GeN₂Sn (Ima2, #46) was studied in PBEsol, where its volume equals 14 Å³ per atom.
A neutral Sb vacancy defect (VSb) (5-fold site) in CsSb₂Se₄ (P-1, #2) (supercell size: 28 atoms, reference: pure elements) was studied in PBE (remark: doubtful: it includes the strain energy of another functional's geometry), where its defect formation energy equals 1.8 eV.
Within PBE, a 2D form of CdCoBr₄ (cadmium cobalt bromide) is found to have a height between the outermost atoms of 3.070 Å and a mean distance from Co to its 6 nearest neighbours of 2.617 Å.
NaH3SeO5 (Cc) was studied in r²SCAN+D4 (remark: doubtful), where its hole mass (harmonic mean over directions) equals 6.061 m_e.
A sheet of VSn2S6 (C2/m) (2 layers) was studied in r²SCAN+rVV10, where its net moment equals 0.1 μB per atom.
Br₂CdCsI (P4/mmm, #123) was studied in PBEsol (remark: doubtful: the cell and its end members may not have kept one structure), where its energy of mixing from CsCdBr3 and CsCdI3 in the Pm-3m structure equals 9.211 meV/atom.
Within PBE, a neutral Li interstitial (Liᵢ) in Li₂NbO₆Sb (R3, #146) (40 atoms per supercell) is found to have a largest shift of a host atom of 0.483 Å.
Within HSE06@PBE, MgZn₃O₄ (magnesium zinc oxide) (Cm, #8) is found to have a theoretical widest gap near the Fermi level of 3.132 eV and a theoretical gap between filled and empty levels of 3.132 eV. Experimentally, MgZn3O4 (alloy, P63mc) has a band gap of 3.83 eV (film, optical absorption).
Within PBE, the (100) face of Ge₂MoSi₂Ti (C2, #5) (thickness t = 4.2 Å) is found to have a surface energy of 1.2 J/m².
Within SevenNet-l3i5 (machine-learned potential), Hf₂Zr₂Ni₇Ge₆ (hafnium zirconium nickel germanide) (Fmmm, #69) is found to have a bulk modulus of 162 GPa.
Within PBEsol, Ca₂Ti₃O₈ (calcium titanium oxide) (C2/m, #12) is found to have a highest zone-centre vibration of the computed cell of 683.9 cm⁻¹.
The (010) surface of TiAl2 (Cmmm) (18.1 Å film) was studied in PBEsol, where its surface energy equals 1.7 J/m².